Computed values

## hexagonal close-packed Tl
DFT-r2SCAN results
volume: 30.1 Å³/atom
experimental value: volume = 28.04 Å³/atom (5 K, diffraction)

## Au(111)/PaN(100) interface
r²SCAN+rVV10 results
separation work: 2.72 J m-2
shortest distance across the interface: 3.00 Å
work function difference (Au minus PaN): 2.61 eV

## Fm-3m Pb(100) on P21/c As2S3(010)
r²SCAN+rVV10 with HSE06 band edges results
remark: this method failed a lab check: a barrier's change between two metals on one substrate
Schottky barrier to the conduction band: 0.776 eV
Schottky barrier to the valence band: 1.93 eV

## HgF2(110) deposited on Si(110), lattice match 4
r²SCAN+rVV10 with HSE06 band edges results
valence-band edge of HgF2 above that of Si: -2.25 eV
conduction-band edge of HgF2 above that of Si: -0.876 eV

## Cm AlGa3N4(010) [wurtzite (11-20)] on Pbam Ca2SnO4(010)
r²SCAN+rVV10 results
separation work: 1.80 J m-2
shortest distance across the interface: 1.50 Å
interfacial dipole energy: 0.0339 eV

## monoclinic LaSrN4 (space group C2, no. 5), partner: Cu(111), face: (1 0 -1)
DFT-r2SCAN results
W_adh with Cu(111) (DFT, r²SCAN): 0.98 J m-2

## WS2(0001) deposited on KDyS2(0001)
r²SCAN+rVV10 with HSE06 band edges results
remark: 4f levels left out
valence-band edge of WS2 above that of KDyS2: -0.619 eV
conduction-band edge of WS2 above that of KDyS2: -2.28 eV

## Ta on AlP(001)
r²SCAN with HSE06 band edges results
remark: this method failed a lab check: a barrier's change between two contacts on one III–V crystal; this method failed a lab check: a barrier's change between two nitrides or other such compounds on Si or Ge
Schottky barrier to the conduction band: 0.728 eV
Schottky barrier to the valence band: 1.53 eV

## P42/mnm Ti2N(111) on P-4m2 AlInAs2(112) [zincblende (110)]
r²SCAN+rVV10 results
remark: this method failed a lab check: work of separation
separation work: 2.38 J m-2

## orthorhombic Ni2La2Si (space group Immm, no. 71)
r²SCAN+rVV10 results
interfacial adhesion work W_adh with Ru(0001) at the r²SCAN+rVV10 level: 2.16 J m-2
interface energy with Ru(0001) (r2SCAN+rVV10): 2.05 J m-2
wetting ratio W_ad/2γ with Ru(0001) (r²SCAN+rVV10): 0.335

## CoAl(100)/rock-salt NbN(100) interface
r²SCAN+rVV10 results
separation work: 3.88 J m-2
shortest distance across the interface: 1.96 Å
work function difference (CoAl minus NbN): 1.27 eV

## Ni(100)–1L-antimonene interface
r²SCAN+rVV10 with HSE06 band edges results
remark: this method failed a lab check: a barrier's change between two contacts, against spectra
Schottky barrier to the conduction band: 0.934 eV
Schottky barrier to the valence band: 0.535 eV

## InGaO3(11-20) deposited on BaSnO3(110), lattice match 2
r²SCAN+rVV10 with HSE06 band edges results
valence-band edge of InGaO3 above that of BaSnO3: -0.136 eV
conduction-band edge of InGaO3 above that of BaSnO3: 0.577 eV

## AlPO4(10-10) deposited on BiTaO4(010)
r²SCAN+rVV10 with HSE06 band edges results
valence-band edge of AlPO4 above that of BiTaO4: -6.75 eV
conduction-band edge of AlPO4 above that of BiTaO4: -3.13 eV

## MoO3(100)/CaZn2P2(10-11) interface
r²SCAN+rVV10 results
separation work: 0.755 J m-2
shortest distance across the interface: 2.06 Å
interfacial dipole energy: 2.30 eV

## As2Se3(010)/SnS(100) interface
r²SCAN+rVV10 results
separation work: 0.344 J m-2
shortest distance across the interface: 3.36 Å
interfacial dipole energy: -0.0185 eV

## MnPd(110)/Ru(10-10) interface, lattice match 3
r²SCAN+rVV10 results
separation work: 4.18 J m-2
shortest distance across the interface: 2.55 Å
work function difference (MnPd minus Ru): -0.615 eV

## A15 W(100) on top of Ag2BaSnS4(001)
r²SCAN+rVV10 with HSE06 band edges results
remark: this method failed a lab check: a barrier's change between two metals on one substrate
Schottky barrier to the conduction band: 0.829 eV
Schottky barrier to the valence band: 0.492 eV

## F-43m GaSb(111)B on P63/mmc MoSe2(0001), fit 2
r²SCAN+rVV10 results
separation work: 0.288 J m-2
shortest distance across the interface: 2.76 Å
interfacial dipole energy: 0.312 eV

## monolayer InOBr stacked on monolayer SnS
HSE06 with r²SCAN's spin-orbit shift results
calculated energy gap of SnS: 2.13 eV
calculated energy gap of InOBr: 3.65 eV

## Si0.7Y0.3O1.85 deposited on 4H-SiC
DFT-r2SCAN results
remark: a learned potential made the glass
dielectric film density: 3.13 g/cm3
electronic contribution to the insulator's dielectric constant: 2.60

## I4/mmm In(110) on I23 Bi12SiO20(100)
r²SCAN+rVV10 with HSE06 band edges results
remark: this method failed a lab check: a barrier's change between two metals on one substrate
Schottky barrier to the conduction band: 1.02 eV
Schottky barrier to the valence band: 2.35 eV

## monolayer W0.25Mo0.75Te2 stacked on monolayer PbI2
HSE06 with r²SCAN's spin-orbit shift results
calculated energy gap of PbI2: 2.54 eV
calculated energy gap of W0.25Mo0.75Te2: 1.33 eV

## Zr(0001)/BaSiO3(001) interface
r²SCAN+rVV10 results
remark: this method failed a lab check: work of separation
separation work: 1.14 J m-2

## HfSiO4(101)/NaAlF4(010) interface
r²SCAN+rVV10 results
separation work: 1.12 J m-2
shortest distance across the interface: 2.13 Å
interfacial dipole energy: 1.02 eV

## tetragonal BaTiO3(110)/LaTaO4(100) interface
r²SCAN+rVV10 results
separation work: 1.34 J m-2
shortest distance across the interface: 2.36 Å
interfacial dipole energy: 0.262 eV

## Fm-3m Pd(110) on Cmc21 Sr2Nb2O7(010)
r²SCAN+rVV10 results
remark: this method failed a lab check: work of separation
separation work: 1.25 J m-2

## Ru2Si(001) on top of Cu2SiSe3(010)
r²SCAN+rVV10 with HSE06 band edges results
remark: this method failed a lab check: a barrier's change between two metals on one substrate
Schottky barrier to the conduction band: 0.696 eV
Schottky barrier to the valence band: 0.717 eV

## XeIF7(112)/BaSnO3(110) interface
r²SCAN+rVV10 results
separation work: 1.35 J m-2
shortest distance across the interface: 1.92 Å
interfacial dipole energy: 0.695 eV

## cubic AlPa3 (space group Pm-3m, no. 221), partner: Al(001), face: (1 0 0)
r²SCAN+rVV10 results
interfacial adhesion work W_adh with Al(001) at the r²SCAN+rVV10 level: 2.84 J m-2
wetting ratio W_ad/2γ with Al(001) (r²SCAN+rVV10): 1.16

## (110)-oriented cubic Pt2Bi2O7 surface (space group Fd-3m, no. 227)
DFT-r2SCAN results
remark: may be polar
surface energy: 1.00 J m-2

## AuGa2 contact on ZnSe(110)
DFT-r2SCAN results
γ_int: 1.21 J m-2